Computed values

We ran DFT (PBE) on rhombohedral Ti4WC5 [R-3m, rhombohedral] and found that its ΔE_f is -0.74 eV atom⁻¹.
We ran DFT (PBEsol) on rhombohedral Ge3Si3N8 [R3, rhombohedral] (remark: without LO-TO splitting) and found that its highest phonon wavenumber at q = 0 (without LO–TO splitting) is 902 cm^-1.
When rhombohedral BiSbSe3 [R3m, rhombohedral] (-1% strain applied along the [11-20] axis) is calculated with MACE-MPA-0+D3(BJ) (machine-learned potential), the strain-induced change in total energy is 0.367 meV atom⁻¹ and the σ_uniaxial (tensile > 0) is -0.438 GPa.
We ran DFT (PBEsol) on zinc-blende cadmium oxide and found that its atomic volume is 16.1 Å3/atom. In the lab, CdO (Fm-3m) shows a volume of 12.94 Å³/atom (diffraction).
When rock-salt TiN [Fm-3m] is calculated with r2SCAN meta-GGA, the atomic volume is 9.5 Å3/atom. Measurements on TiN (Fm-3m) find a volume of 9.51 Å³/atom (diffraction).
We ran SevenNet-l3i5 (machine-learned potential) on tetragonal Cs2RbF3 [I4/mmm, tetragonal] and found that its single-crystal elastic constant C44 is 9.56 GPa.
We ran HSE06@PBE on CuPt-ordered Ga2PAs (under biaxial strain of +0.75% in the (0001) plane) and found that its calculated min. direct gap is 1.387 eV. As measured, GaP0.5As0.5 (alloy, F-43m) has a smallest direct gap of 2.04 eV (polycrystal, 1e+17 carriers per cm³, 300 K, electroreflectance).
We ran DFT (PBE) on monoclinic BeZn3Te4 [Cm, monoclinic] and found that its cell parameter a is 14.83 Å, its b lattice parameter is 8.559 Å, its unit-cell parameter c is 7.407 Å, its mass density is 5.365 g cm⁻³, its average nearest-neighbor distance is 2.558 Å and its conventional unit cell angle β is 109.6 °.
When trigonal WHf3Se5Te3 [P3m1, trigonal] is calculated with r2SCAN meta-GGA (remark: doubtful: it includes the strain energy of another functional's geometry), the ΔE_f is -0.90 eV atom⁻¹.
When monoclinic In3GaN4 [Pm, monoclinic] is calculated with LAK, the calculated min. direct gap is 0.731 eV.
When monoclinic Sn3Pb5Se7Te [Pm, monoclinic] is calculated with TASK (remark: doubtful), the direction-averaged hole mass m_h (harmonic mean) is 0.118 m_e.
We ran MACE-MPA-0 (machine-learned potential) on ZrMoC2 [P4/mmm] and found that its atomic volume is 11.6 Å3/atom.
When cubic perovskite lanthanum ferrite (at a pressure of 4 GPa) is calculated with DFT (PBE), the N(E) within ~0.2 eV of E_F is 0.503 states/eV per atom and the spin polarisation of the electronic states near the Fermi level is -64.34 %.
We ran r2SCAN meta-GGA on a sheet of CoCl2 (+2.4% biaxial strain in its plane) and found that its VBM depth below vacuum is 7.06 eV.
When trigonal PbGe2SnTe5 [P3m1, trigonal] (ordered, space group P3m1, 20% unlike pairs) is calculated with DFT (PBE), the N(E) within ~0.4 eV of E_F is 0.474 states/eV per atom.
We ran DFT-LDA on a nanosheet of NbReS4 and found that its calculated band-gap energy is 1.21 eV.
When Ta3Nb2C5 [R-3m] (+1% uniaxial strain along [11-20]) is calculated with DFT (PBEsol), the atomic volume is 11.0 Å3/atom.
When GeSi4C5 [P3m1] (on the lattice of SnSi4C5) is calculated with PBE0@PBE, the calculated band-gap energy is 3.12 eV.
When orthorhombic TaNbN2 [Pmmn, orthorhombic] is calculated with WC, the N(E) within ~0.2 eV of E_F is 0.424 states/eV per atom.
When trigonal Hg2MgHfSe4 [P-3m1, trigonal] is calculated with DFT (PBE) (remark: doubtful: it includes the strain energy of another functional's geometry), the ΔE_f is -0.59 eV atom⁻¹.
When ScGa2AlN4 [P-42m] is calculated with DFT (PBEsol), the total (electronic + ionic) dielectric constant is 10.9.
We ran DFT (PBEsol) on trigonal GaSbP2 [P3m1, trigonal] (keeping the GaAlP2 lattice) and found that its N(E) within ~0.2 eV of E_F is 0.426 states/eV per atom.
We ran DFT (PBE) on monoclinic aluminum tantalate [C2/m, monoclinic] (under biaxial strain of -3.6% in the (001) plane) (remark: doubtful) and found that its direction-averaged hole mass m_h (harmonic mean) is 2.608 m_e.
We ran DFT (PBE) on tetragonal WMoN [I41md, tetragonal] (-1% strain applied along the [110] axis) and found that its atomic volume is 12.1 Å3/atom.